Calculated properties

1. rhombohedral Zn₂SnSiO₆ in No. 146: r²SCAN minimum optical phonon frequency ω_min at the Γ point (imaginary modes negative) 120.3 cm^-1
2. tetragonal Hf₂NbSi in No. 123: GGA-PBEsol basal-plane resistivity scaling figure of merit (ρ0λ) 9.920 10⁻¹⁶ Ω m², VRH Poisson's ratio 0.331, isotropic aggregate VP 4.425 km/s, aggregate shear-wave velocity VS 2.222 km/s, Debye temperature from elastic constants 283.2 K
3. MgCd2F6 in P-31m: GGA-PBEsol average electronic part of the relative permittivity 2.519, directionally averaged long-wavelength refractive index 1.587, linear birefringence (e-ray index minus o-ray index) -0.064
4. tetragonal Cs₂SrF₄ in No. 139, +1% biaxial strain parallel to (001), zero out-of-plane strain: HSE minimum optical phonon frequency ω_min at the Γ point (imaginary modes negative) 17.89 cm^-1
5. orthorhombic CClN in No. 59, P = 1.5 GPa: G0W0+BSE (remark: doubtful: the result may have an error that comes from the set-up or the analysis) ground-state direct-exciton binding energy 3.225 eV, energy of the first bright exciton 6.897 eV
6. orthorhombic TaNbGe in No. 69, uniaxial strain ∥ [001]: -2%: SevenNet-0 (machine-learned potential) mean atomic volume 17.2 A^3/atom
7. cubic ScTiRuFe in No. 216: GGA-PBEsol second-order elastic constant C12 105.5 GPa, second-order elastic constant C44 58.62 GPa, largest local magnetic moment (spin contribution) 0.200 μ_B, VRH Poisson's ratio 0.315, isotropic aggregate VP 6.143 km/s, aggregate shear-wave velocity VS 3.194 km/s
8. rhombohedral PdCu₂Sn₄ in No. 166: rVV10 density of electronic states g(E) within roughly 0.2 eV on either side of the Fermi level 0.377 states/eV per atom
9. tetragonal W₃Rh₂Pt in No. 123: r²SCAN phonon-limited basal-plane resistivity at room temperature 10.97 micro-ohm cm, 300 K lattice-scattering resistivity along c 16.73 micro-ohm cm, λ 0.333, electronic MFP λe (T = 300 K) 11.39 nm
10. trigonal MgCa₂F₆ in No. 162, uniaxial [0001] strain of +3%, laterally clamped: GGA-PBEsol (remark: without LO-TO splitting) maximum zone-center phonon frequency (no LO-TO splitting) 409 cm^-1
11. Ga2Al2PSb3 in Cm: LDA mean atomic volume 25.8 A^3/atom
12. AcScTeO6 in P312, +2% uniaxial strain along [0001], other dimensions held: PBEsol+D3(BJ) calculated direct band gap 2.949 eV
13. monoclinic MgZnO₂ in No. 12: TASK calculated direct band gap 4.159 eV; vs experiment: MgZnO2 (alloy, P63mc): band gap = 4.5 eV (film)
14. Pb6ZnSe7 in I4/mmm: r²SCAN mean atomic volume 28.5 A^3/atom
15. cubic YAgZn₂ in No. 225: HSE (remark: doubtful: it includes the strain energy of another functional's geometry) enthalpy of formation -0.30 eV per atom
16. MoAlB4 in P6/mmm: HSE (remark: without LO-TO splitting) maximum zone-center phonon frequency (no LO-TO splitting) 889 cm^-1